DFT results

Ti4Ni4In2BiSb (I-4), -1.5% biaxial strain in the (001) plane, other dimensions held by HSEsol -> calculated band gap 0.58 eV
trigonal CsInW2O8 (P-3m1, no. 164), under biaxial strain of -1% in the (10-10) plane by HSE06 -> calculated band gap 6.35 eV
tetragonal BeZn3Te4 (P-4m2, no. 115) by PBEsol -> calculated band gap 1.66 eV
rhombohedral ScCd3AlO6 (R3m, no. 160), at a pressure of 12 GPa by r2SCANh -> calculated band gap 1.79 eV
δ′-niobium mononitride (P63/mmc, no. 194), -1.6% [0001] uniaxial strain by HSE12 -> calculated band gap 0.00 eV [measured: unstrained NbN (phase not stated): band gap = 0 eV (a metal, no gap)]
trigonal Cs3HF2 (P-3m1, no. 164) by HISS -> calculated band gap 4.66 eV
trigonal Hf2SnSSe5 (P3m1, no. 156) by DSH -> calculated band gap 1.28 eV
orthorhombic Mo2CoB2 (Immm, no. 71) by BEEF-vdW -> calculated band gap 0.00 eV
Sn2As2Te5 (P-3m1), +1% biaxial strain in the (0001) plane by HSE06 -> calculated band gap 0.29 eV
trigonal ordered Sc0.5Al0.5N (P3m1, no. 156) by PBE0 -> calculated band gap 5.14 eV
trigonal LiAlSe2 (lithium aluminum diselenide) (P-3m1, no. 164), lattice parameters set to LiAlS2 values by HSE06 -> calculated band gap 2.54 eV [measured: unstrained LiAlSe2 (Pna21): band gap = 3.6 eV (powder, optical band gap)]
monoclinic YScAu4 (C2/m, no. 12) by HSE06 -> calculated band gap 0.00 eV